Calculated properties

delafossite cuprous aluminate [R-3m, #166], +1.6% biaxial strain in the (0001) plane
functional: PBE
remark: doubtful
hole mass (harmonic mean over directions): 2.833 m_e
measured: unstrained CuAlO2 (delafossite 3R, R-3m): hole mass 0.9 m_e (single crystal, in the basal plane, 300 K, ARPES)